First-principles data

In5GaSe6, two-dimensional structure by DFT-PBEsol (remark: doubtful) → ionisation energy 6.0 eV
Tl2BC2 (#139) by DFT-PBEsol → density of states N(E) averaged over approximately EF ± 0.2 eV 0.280 states/eV per atom
Ruddlesden-Popper Ba2ZrS4, (001) plane strained biaxially by +0.5% by HSE06@PBE → computed electronic band gap 1.6 eV
MgSbF5 (#14) by DFT (LDA) → computed min. direct gap 3.962 eV
wurtzite CdS, under biaxial strain of +3% in the (0001) plane, other dimensions fixed by DFT (LDA) (remark: without LO-TO splitting) → ω_max(Γ) 295 1/cm; vs experimental value: CdS (F-43m): highest zone-centre phonon 246 cm⁻¹ (film, 4.1 nm, 100 K, in situ resonant Raman)
GaS, two-dimensional structure, constrained to the GaSe lattice by HSE03 → ionisation energy 6.4 eV
SnO2 (#56) by DFT-PBEsol → conduction-band effective mass 0.17 mₑ; vs experimental value: SnO2 (P42/mnm): electron mass 0.3 m_e (density-of-states)
Sr2OsGaO6 (#225) by HSEsol (remark: not the ground state) → computed electronic band gap 1.8 eV
Mg3CdZn2O6 (Cm), +2% biaxial strain in the (001) plane by DFT-PBEsol → elastic strain energy 4.175 meV atom⁻¹, mean in-plane normal stress in the tension-positive convention 2.729 GPa
W2Mo2S7Se (#156) by DFT-r2SCAN → computed electronic band gap 0.7 eV
InGa3Se3S (#156), (0001) plane strained biaxially by +2.4% by PBE+D3(BJ) → directionally averaged hole effective mass (harmonic mean) 0.130 mₑ, elastic strain energy 8.870 meV atom⁻¹, mean in-plane normal stress in the tension-positive convention 2.272 GPa
InGaAlAs3 (#8) by PBE+D3 (remark: without LO-TO splitting) → ω_max(Γ) 346 1/cm
Mn3Ni3AsP2 (#174) by rev-vdW-DF2 → density of states N(E) averaged over approximately EF ± 0.2 eV 0.626 states/eV per atom, spin polarization ratio near the Fermi energy -62.88 %, largest on-site spin moment 2.286 Bohr magnetons
MnCoNi6 (P4/mmm), +3% uniaxial strain along [001], other dimensions held by PET-OMat-S (machine-learned potential) → elastic strain energy 7.605 meV atom⁻¹, tension-positive uniaxial stress 7.233 GPa
Hf2CN (#123) by DFT (LDA) → density of states N(E) averaged over approximately EF ± 0.2 eV 0.217 states/eV per atom, average electron speed at the Fermi level 9.078 10⁵ m/s
RuCo11 (#25), (001) plane strained biaxially by -3% by DFT-PBE (remark: doubtful) → elastic strain energy 26.11 meV atom⁻¹
ordered Sn0.5Ge0.5Se (#123) by DFT-PBEsol → E_f -0.3 eV/atom
Sc2GeSiO7 (#8) by DFT-PBEsol (remark: doubtful) → directionally averaged hole effective mass (harmonic mean) 3.024 mₑ
Sc7AlN8 (C2/m), +1.5% uniaxial strain along [010] by DFT-PBEsol → maximum first-shell bond length around nitrogen 2.277 Å, ⟨ε⊥⟩ -0.285 %
Li2FeTe2 (#115), without spin polarization by DFT-PBEsol (remark: doubtful: it includes the strain energy of another functional's geometry) → energy difference E − E(FM start) 847.8 meV per Fe atom
ordered Ta0.4Nb0.6C (#71), uniaxially strained by +0.75% along [100] by DFT-r2SCAN → lattice parameter a 3.186 Å, b-axis length 4.477 Å, length of lattice vector c 15.78 Å, mass density 10.34 g cm⁻³, mean nearest-neighbour (NN) spacing 2.234 Å, minimum distance from Ta to its nearest neighbors 2.226 Å
SnSc2Se4, two-dimensional structure by LDA (VWN) → computed electronic band gap 0.4 eV
monoclinic ZrO2 (P21/c) by DFT-PBEsol → bulk modulus 182 GPa; vs experimental value: bulk modulus 210 GPa (ZrO2 type, 7-coordinated)
B3AlP4 (#8) by DFT-PBEsol → directionally averaged hole effective mass (harmonic mean) 0.327 mₑ
CsScCl4 (#137), under biaxial strain of +2% in the (001) plane, other dimensions fixed by DFT-PBEsol (remark: doubtful) → conduction-band effective mass 4.06 mₑ
C49-TiSi2, uniaxially strained by +1.5% along [010] by DFT-PBEsol → lattice parameter a 3.507 Å, b-axis length 13.55 Å, length of lattice vector c 3.550 Å, mass density 4.097 g cm⁻³, mean nearest-neighbour (NN) spacing 2.485 Å, minimum distance from Si to its nearest neighbors 2.393 Å; vs experimental value: TiSi2 (Cmcm): a = 3.55, b = 13.49, c = 3.55 Å (film, X-ray diffraction, on the paper's own axes); unstrained TiSi2 (C49, Cmcm): density 3.9 g/cm³
InGaAl2O6 (#146), (0001) plane strained biaxially by +1.2% by MACE-MPA-0 (machine-learned potential) → V/N 10 Å³ per atom
InSb3SeTe5 (#8) by PBEsol+D3 (remark: doubtful) → density of states N(E) averaged over approximately EF ± 0.2 eV 0.216 states/eV per atom
Sc5N4P (#166), (11-20) plane strained biaxially by +1.5% by MACE-MPA-0 (machine-learned potential) → V/N 13 Å³ per atom
ordered Mg0.5Zn0.5Se (#8), uniaxially strained by +1.2% along [001] by GLLB-SC → directionally averaged hole effective mass (harmonic mean) 0.466 mₑ
SbTaO4 (#65) by DFT-PBE → conduction-band effective mass 0.46 mₑ
In2Ga2SSe3 (#156), (0001) plane strained biaxially by -2% by PBE+D3(BJ) → conduction-band effective mass 0.13 mₑ